DFT results

1. Pu(IO3)4 in P42/n: r²SCAN+rVV10 computed VBM–CBM gap 1.43 eV
2. CrO9Se3 in Cc: HSE06 computed VBM–CBM gap 1.69 eV
3. Fe2Mo3O12 in P-1: HSE06 computed VBM–CBM gap 3.64 eV
4. inverse spinel Ga2NiO4 in Imma: HSE06 computed VBM–CBM gap 3.12 eV [experiment: Ga2NiO4 (alloy, Fd-3m): band gap = 3.8 eV (film, spectroscopic ellipsometry)]
5. K2Al2Sb2O7 in P-3m1: HSE06 computed VBM–CBM gap 4.52 eV
6. BrGa2ILa2 in P3m1: HSE06 computed VBM–CBM gap 0.00 eV
7. FeMnSnTa in F-43m: HSE06 computed VBM–CBM gap 0.00 eV
8. Cr2Ni9V in P4/mmm: r2SCAN computed VBM–CBM gap 0.00 eV